According to r2SCAN, trigonal lithium titanium vanadium oxide Li4Ti3V2O12 (P-3, No. 147) has a largest spin moment on one atom of 1.060 μB.

At the rSCAN level, delafossite AgCrO2 (R-3m) shows a largest spin moment on one atom of 2.882 μB.

According to r2SCAN, monoclinic Mn5Cr2SbO12 (C2/m, No. 12) has a largest spin moment on one atom of 3.890 μB.

According to HSE06, TiBiAl2O6 (P4/mmm) has a largest spin moment on one atom of 0.896 μB.

According to PBE, α-MnTe (P63/mmc, No. 194) has a largest spin moment on one atom of 3.987 μB and a mean Fermi velocity of 2.919 10⁵ m/s. As measured, it has an ordered moment of 5 μB (NiAs type, for Mn).

According to PBEsol+U, tetragonal cesium copper fluoride Cs3CuF5 (P4/mbm, No. 127) has a largest spin moment on one atom of 0.709 μB.

At the PBE+U level, monoclinic VLi3P2O8 (C2/m, No. 12) shows a largest spin moment on one atom of 1.910 μB.

At the PBE level, LuCr4Cd8 (I4/mmm) shows a largest spin moment on one atom of 3.480 μB.

According to LDA, La2TiNiO6 (Fm-3m) has a largest spin moment on one atom of 1.498 μB. In the lab, La2TiNiO6 (P21/c) shows an ordered moment of 2.05 μB (for Ni, 1.5 K, neutron powder diffraction).

At the PBEsol level, orthorhombic titanium niobium oxide TiNbO4 (Pca21, No. 29) (-3.6% biaxial strain in the (100) plane, other dimensions held) shows a largest spin moment on one atom of 0.001 μB.

According to PBE, orthorhombic Fe2Mn3SiC (Cmcm, No. 63) has a largest spin moment on one atom of 2.440 μB.

According to r2SCAN, triclinic platinum iron manganese oxide PtFe3Mn4O12 (P-1, No. 2) has a largest spin moment on one atom of 4.590 μB.

According to PBE, MnZnOS (P3m1) (-2.25% uniaxial strain along [0001], other dimensions held) has a largest spin moment on one atom of 4.415 μB, an energy relative to the unstrained cell of 3.794 meV/atom and a uniaxial stress, positive in tension of -3.055 GPa.

According to r2SCAN, tetragonal NiLiOF (P4/nmm, No. 129) has a largest spin moment on one atom of 1.690 μB.

According to LDA, hexagonal intermetallic GdZnTl (P63/mmc, No. 194) has a largest spin moment on one atom of 6.981 μB.

According to PBE, hexagonal intermetallic ZrCr6GaSn5 (P-6m2, No. 187) has a largest spin moment on one atom of 0.000 μB.